At the DFT-r2SCAN level, Lu<sub>2</sub>S<sub>2</sub>Te (Immm) shows a lattice parameter a of 4.079 Å, a b lattice parameter of 5.255 Å, a cell parameter along the c axis of 13.14 Å, a calculated density of 6.387 g/cm3 and an average nearest-neighbour interatomic distance of 2.731 Å.
At the DFT-r2SCAN level, K4SeSO6 (P3m1) (-3% biaxial strain in the (0001) plane) shows a lattice parameter a of 5.866 Å, a cell parameter along the c axis of 7.206 Å, a calculated density of 2.811 g/cm3, an average nearest-neighbour interatomic distance of 2.007 Å, a shortest center-to-vertex distance in the O coordination polyhedron of 1.528 Å and a maximum first-shell bond length around oxygen of 1.686 Å.
According to DFT-r2SCAN, Ca<sub>2</sub>CuO<sub>3</sub> (Immm) has a lattice parameter a of 3.248 Å, a b lattice parameter of 3.785 Å, a cell parameter along the c axis of 12.10 Å, a calculated density of 4.281 g/cm3 and an average nearest-neighbour interatomic distance of 2.046 Å. As measured, Ca2CuO3 (Immm) has a = 3.259, b = 3.779, c = 12.239 Å (diffraction, on the paper's own axes) and a density of 4.21 g/cm³ (single crystal, X-ray density).
At the DFT-r2SCAN level, monoclinic Ga<sub>2</sub>O<sub>3</sub> (+1.2% isotropic strain within the (100) plane) shows a lattice parameter a of 12.11 Å, a b lattice parameter of 3.075 Å, a cell parameter along the c axis of 5.878 Å, a calculated density of 5.871 g/cm3, an average nearest-neighbour interatomic distance of 1.865 Å and a shortest center-to-vertex distance in the O coordination polyhedron of 1.840 Å. In the lab, Ga2O3 (beta (monoclinic), C2/m) shows a = 12.2 Å (300 K, on the paper's own axes). In the lab, unstrained Ga2O3 (β, C2/m) shows a density of 5.95 g/cm³.
At the DFT-r2SCAN level, Pb4STe3 (C2/m) (-0.75% uniaxial strain along [010]) shows a lattice parameter a of 15.05 Å, a b lattice parameter of 4.488 Å, a cell parameter along the c axis of 7.828 Å, a calculated density of 7.936 g/cm3, an average nearest-neighbour interatomic distance of 3.122 Å and a shortest center-to-vertex distance in the Pb coordination polyhedron of 3.047 Å.
At the DFT-r2SCAN level, Y<sub>2</sub>NiAg (Amm2) shows a lattice parameter a of 4.546 Å, a b lattice parameter of 3.761 Å, a cell parameter along the c axis of 10.46 Å, a calculated density of 6.396 g/cm3, an average nearest-neighbour interatomic distance of 2.862 Å and a shortest center-to-vertex distance in the Y coordination polyhedron of 2.930 Å.
According to DFT-HSE06, AgInBr<sub>4</sub> (I-4) (at a pressure of 3 GPa) has a lattice parameter a of 5.657 Å, a cell parameter along the c axis of 11.17 Å, a calculated density of 5.039 g/cm3, an average nearest-neighbour interatomic distance of 2.532 Å and a mean bond length between the Br site and its 2 nearest neighbours of 2.577 Å.
At the DFT-HSE06 level, Cs<sub>2</sub>K<sub>2</sub>OI<sub>2</sub> (I4/mmm) shows a lattice parameter a of 5.517 Å, a calculated density of 3.535 g/cm3 and an average nearest-neighbour interatomic distance of 3.041 Å.
According to DFT-r2SCAN, hexagonal BaBr<sub>2</sub> (-1.5% strain applied along the [1-100] axis) has a lattice parameter a of 8.461 Å, a cell parameter along the c axis of 4.904 Å, a calculated density of 4.816 g/cm3, an average nearest-neighbour interatomic distance of 3.306 Å, a shortest center-to-vertex distance in the Br coordination polyhedron of 3.203 Å and a maximum first-shell bond length around bromine of 3.925 Å. Experiment gives unstrained BaBr2 (C23, Pnma) a density of 4.781 g/cm³.
At the DFT-r2SCAN level, tetragonal BaTiO<sub>3</sub> (-1.6% isotropic strain within the (110) plane) shows a lattice parameter a of 3.957 Å, a cell parameter along the c axis of 4.047 Å, a calculated density of 6.113 g/cm3, an average nearest-neighbour interatomic distance of 2.082 Å and a shortest center-to-vertex distance in the Ti coordination polyhedron of 1.840 Å. When unstrained BaTiO3 (P4mm) is measured, the density is 6.02 g/cm³ (300 K). When unstrained BaTiO3 (tetragonal perovskite type, P4mm) is measured, a = 3.989, c = 4.029 Å.
According to DFT-r2SCAN, CaMgGe (F-43m) has a lattice parameter a of 6.759 Å, a calculated density of 2.947 g/cm3 and an average nearest-neighbour interatomic distance of 2.927 Å.
At the DFT-r2SCAN level, tetragonal WO<sub>3</sub> (P4/ncc) (+1% isotropic strain within the (001) plane) shows a lattice parameter a of 5.273 Å, a cell parameter along the c axis of 7.919 Å, a calculated density of 6.995 g/cm3, a maximum first-shell bond length around oxygen of 1.900 Å and a relative change in the (001) interplanar spacing of -0.353 %. Experiment gives unstrained WO3 (P21/c) a density of 7.16 g/cm³ (crystalline, approximate). Experiment gives unstrained WO3 (P4/ncc) a = 5.288, c = 7.863 Å (diffraction).
According to r2SCAN+D3(BJ), WMo<sub>3</sub>Se<sub>8</sub> (P-6m2) (+1.5% strain applied along the [11-20] axis) has a lattice parameter a of 3.304 Å, a cell parameter along the c axis of 25.99 Å, a calculated density of 7.389 g/cm3, an average nearest-neighbour interatomic distance of 2.521 Å, a shortest center-to-vertex distance in the Mo coordination polyhedron of 2.520 Å and a maximum first-shell bond length around molybdenum of 2.533 Å.
According to DFT-r2SCAN, Sc2HfTe4 (Cmmm) (+2% biaxial strain in the (001) plane) has a lattice parameter a of 8.554 Å, a b lattice parameter of 11.78 Å, a cell parameter along the c axis of 4.022 Å, a calculated density of 6.382 g/cm3, an average nearest-neighbour interatomic distance of 2.929 Å and a shortest center-to-vertex distance in the Te coordination polyhedron of 2.920 Å.
At the DFT-PBEsol level, CsBe<sub>4</sub>P<sub>3</sub> (P4/mmm) shows a lattice parameter a of 3.647 Å, a cell parameter along the c axis of 9.928 Å, a calculated density of 3.293 g/cm3 and an average nearest-neighbour interatomic distance of 2.347 Å.
At the DFT-r2SCAN level, Ti2GaC (R-3m) shows a lattice parameter a of 3.068 Å, a cell parameter along the c axis of 20.01 Å, a calculated density of 5.421 g/cm3 and an average nearest-neighbour interatomic distance of 2.286 Å.
At the DFT-r2SCAN level, A15 Nb<sub>3</sub>Ge (Pm-3n) shows a lattice parameter a of 5.147 Å, a calculated density of 8.556 g/cm3, an average nearest-neighbour interatomic distance of 2.650 Å, a shortest center-to-vertex distance in the Nb coordination polyhedron of 2.574 Å and a maximum first-shell bond length around niobium of 3.152 Å. As measured, Nb3Ge (Pm-3n) has a = 5.142 Å (A15, CVD, unirradiated, about 76 at% Nb, X-ray diffraction) and a density of 8.47 g/cm³ (β-W type, X-ray density).
According to DFT-PBEsol, LaPdMnGe<sub>2</sub> (I-4m2) (at a pressure of 5 GPa) has a lattice parameter a of 4.177 Å, a cell parameter along the c axis of 10.27 Å, a calculated density of 8.261 g/cm3, an average nearest-neighbour interatomic distance of 2.619 Å, a shortest center-to-vertex distance in the La coordination polyhedron of 3.204 Å and a maximum first-shell bond length around lanthanum of 3.309 Å.
According to DFT-r2SCAN, PbSbO<sub>2</sub>Br (Cmcm) has a lattice parameter a of 5.694 Å, a b lattice parameter of 12.88 Å, a cell parameter along the c axis of 5.503 Å, a calculated density of 7.257 g/cm3, an average nearest-neighbour interatomic distance of 2.421 Å and a mean interatomic distance between bromine and its 16 nearest neighbouring atoms of 3.620 Å.
According to DFT-r2SCAN, B5Bi2As2Sb (R3m) (+1% biaxial strain in the (0001) plane) has a lattice parameter a of 3.689 Å, a cell parameter along the c axis of 44.76 Å, a calculated density of 7.022 g/cm3, an average nearest-neighbour interatomic distance of 2.178 Å, a shortest center-to-vertex distance in the Sb coordination polyhedron of 2.247 Å and a maximum first-shell bond length around antimony of 2.265 Å.
According to DFT-r2SCAN, CdHgTe2 (R3m) has a lattice parameter a of 4.646 Å, a cell parameter along the c axis of 45.43 Å, a calculated density of 6.667 g/cm3 and an average nearest-neighbour interatomic distance of 2.841 Å.
At the DFT-r2SCAN level, Sc<sub>4</sub>Au<sub>3</sub>In (R-3m) (-1% isotropic strain within the (10-10) plane) shows a lattice parameter a of 4.865 Å, a cell parameter along the c axis of 23.52 Å, a calculated density of 9.247 g/cm3, an average nearest-neighbour interatomic distance of 2.870 Å, a shortest center-to-vertex distance in the Sc coordination polyhedron of 2.801 Å and a maximum first-shell bond length around scandium of 3.629 Å.
At the DFT-r2SCAN level, HfPtNiZn (F-43m) (+1% isotropic strain within the (111) plane) shows a lattice parameter a of 6.243 Å, a calculated density of 13.59 g/cm3, an average nearest-neighbour interatomic distance of 2.652 Å, a shortest center-to-vertex distance in the Ni coordination polyhedron of 2.627 Å, a maximum first-shell bond length around nickel of 2.729 Å and a relative change in the (111) interplanar spacing of -0.980 %.
At the DFT-r2SCAN level, InVO<sub>4</sub> (Cmcm) shows a lattice parameter a of 5.756 Å, a b lattice parameter of 8.518 Å, a cell parameter along the c axis of 6.661 Å, a calculated density of 4.673 g/cm3, an average nearest-neighbour interatomic distance of 1.781 Å and a mean interatomic distance between indium and its 6 nearest neighbouring atoms of 2.169 Å. As measured, it has a = 5.733, b = 8.501, c = 6.559 Å (powder XRD, on the paper's own axes). As measured, InVO4 (phase not stated) has a density of 4.61 g/cm³ (crystalline phase).